HSE06@PBE predicts that the (10-10) surface of 2H-gallium monoarsenide (3.5 Å thick film) has a calculated bandgap energy of 2.27 eV. Experimentally, bulk GaAs (zincblende, F-43m) has a band gap of 1.43 eV. PBE+D3(BJ) gives a nanosheet of 3R-niobium(IV) sulfide in R3m, #160 (5 layers thick) a calculated bandgap energy of 0.00 eV. When bulk NbS2 (phase not stated) is measured, the band gap is 0 eV (a metal, no gap). HSE gives rhombohedral Ge4TeS3 in R3m, #160 (remark: doubtful) a calculated bandgap energy of 1.40 eV. LDA gives the (001) surface of CdSb-type zinc monoantimonide (12.3 Å thick film) (remark: doubtful: the gap is so narrow that the bands may be crossed or inverted) a calculated bandgap energy of 0.06 eV. In the lab, bulk ZnSb (Pbca) shows a band gap of 0.56 eV (298 K, from conductivity slope or optical absorption edge, not stated which). rev-vdW-DF2 gives a nanosheet of orthorhombic tungsten(IV) telluride (1L) a calculated bandgap energy of 0.00 eV. Experiment gives WTe2 (1T' monolayer, Pmn21) a band gap of 0.06 eV (monolayer, film, doped, ARPES). LDA predicts that a nanosheet of rhombohedral MnBiSbTe4 in R3m, #160 (2 layers thick) has a calculated bandgap energy of 0.35 eV. revPBE+D3 predicts that the (010) surface of orthorhombic Sr2Ge (distrontium germanide) in Pnma, #62 (10.2 Å thick film) has a calculated bandgap energy of 0.20 eV. r²SCAN predicts that a nanosheet of trigonal PtS2 (platinum disulphide) in P-3m1, #164 (2 layers thick) has a calculated bandgap energy of 0.94 eV. When PtS2 (1T layered, P-3m1) is measured, the band gap is 1.03 eV (few layers, film, 3.8 nm, 77 K, STS). HSE06@PBE predicts that monoclinic AgAuAs2O6 in C2/c, #15 has a calculated bandgap energy of 3.24 eV. HSE predicts that the (11-20) surface of trigonal PbSiC2 in P3m1, #156 (6.8 Å thick film) (remark: doubtful: the step to a band edge, which was taken from another method's bands, may not hold here) has a calculated bandgap energy of 0.61 eV. LDA gives a nanosheet of monoclinic Pb3SnI8 in P2/m, #10 (1L) a calculated bandgap energy of 2.09 eV. r²SCAN gives the (100) surface of monoclinic Zn6SeTe5 in C2, #5 (6.4 Å thick film) a calculated bandgap energy of 1.90 eV. GGA-PBE gives the (0001) surface of trigonal FeCo2 in P-3m1, #164 (12.3 Å thick film) a calculated bandgap energy of 0.00 eV. r²SCAN gives the (100) surface of Zr5C2N3 in C2/m (10.9 Å film) a calculated bandgap energy of 0.00 eV. HSE predicts that tetragonal BeZnS2 in P-4m2, #115 has a calculated bandgap energy of 4.16 eV. revTPSS gives the (100) surface of alpha-cristobalite silicon(IV) oxide in P41212, #92 (5.0 Å thick film) a calculated bandgap energy of 6.02 eV. When bulk SiO2 (phase not stated) is measured, the band gap is 9.0 eV (indirect). r²SCAN predicts that Pd2GeSi in P21/m has a calculated bandgap energy of 0.00 eV. GGA-PBEsol predicts that tetragonal YOCl in P4/nmm has a calculated bandgap energy of 4.92 eV. GGA-PBE gives the (001) surface of rock-salt LaS in Fm-3m (17.4 Å film) a calculated bandgap energy of 0.00 eV. When bulk LaS (Fm-3m) is measured, the band gap is 0 eV (a metal, no gap). PBE0@PBE predicts that a nanosheet of monoclinic WMoTe4 in Cm, #8 (1L) has a calculated bandgap energy of 2.31 eV. HSE06@PBE gives a nanosheet of rhombohedral BiSbSeTe2 in R3m, #160 (2 layers thick) a calculated bandgap energy of 0.66 eV. optB88-vdW predicts that the (100) surface of orthorhombic Cd4ZnS2Se3 in Imm2, #44 (4.2 Å thick film) has a calculated bandgap energy of 2.16 eV. HSE06@PBE gives β-indium(II) selenide in P63/mmc, #194 a calculated bandgap energy of 0.98 eV. In the lab, InSe (P63/mmc) shows a band gap of 1.34 eV (as the energy of the lowest free exciton, at 17 K, by optical absorption, on a single crystal). GGA-PBEsol gives the (100) surface of InGaAl2N4 in I-4 (6.8 Å film) a calculated bandgap energy of 0.17 eV.